We ran DFT-PBEsol on CaCdSi (space group #129) and found that its lowest optical phonon at the zone centre (negative if imaginary) is 100.2 cm⁻¹, its resistivity from phonons at 300 K (in the basal plane) is 40.99 μΩ cm, its resistivity from phonons at 300 K (along c) is 79.07 μΩ cm, its electron-phonon coupling constant λ is 0.208 and its electrons' mean free path at 300 K is 9.801 nm.

When Ga3AlN4 (space group #121) (-1.2% biaxial strain in the (001) plane) is calculated with DFT-HSE06, the calculated smallest direct gap is 3.676 eV. Experiment gives Ga3AlN4 (alloy, P63mc) a band gap of 3.95 eV (film, 106 nm, 300 K, spectroscopic ellipsometry).

We ran DFT-r2SCAN on CdMgSTe (space group Pmm2) (-0.75% biaxial strain in the (100) plane) and found that its lowest optical phonon at the zone centre (negative if imaginary) is 54.38 cm⁻¹, its mean electronic relative permittivity is 5.430 and its long-wavelength refractive index (mean over directions) is 2.330.

We ran DFT-HSE06 on MgZn3S4 (space group P3m1) (on the lattice of MgCd3S4) and found that its calculated smallest direct gap is 2.639 eV. Measurements on Zn0.75Mg0.25S (alloy, P63mc) find a band gap of 3.95 eV (film, 300 K, optical transmission).

When Cu2ZnSiS2Se2 (space group Fmm2) is calculated with DFT (LDA), the electron effective mass is 0.14 m_e.

When Co3NiV2Si6 (space group #42) is calculated with DFT (LDA) (remark: doubtful: it includes the strain energy of another functional's geometry), the energy of mixing from Co2VSi3 and Ni2VSi3 in the P-4m2 structure is -28.18 meV/atom.

We ran DFT-r2SCAN on rhombohedral BTO and found that its lowest optical phonon at the zone centre (negative if imaginary) is 171.1 cm⁻¹, its mean lattice thermal conductivity at 300 K is 7.127 W/(m K), its lattice thermal conductivity across the c axis at 300 K is 7.257 W/(m K), its lattice thermal conductivity along the c axis at 300 K is 6.865 W/(m K) and its mean lattice thermal conductivity at 300 K with a single isotope of each element is 7.156 W/(m K). Experiment gives BaTiO3 (P4mm) a thermal conductivity of 6.2 W/(m K) (300 K), a thermal conductivity of 5.5 W/(m K) (in the basal plane, 300 K, steady state) and a thermal conductivity of 2.6 W/(m K) (single crystal, along c, 295 K, frequency-domain thermoreflectance).

We ran DFT-HSE06 on Mg2La3Ga (space group #65) (remark: doubtful: it includes the strain energy of another functional's geometry) and found that its formation energy is -0.33 eV/atom.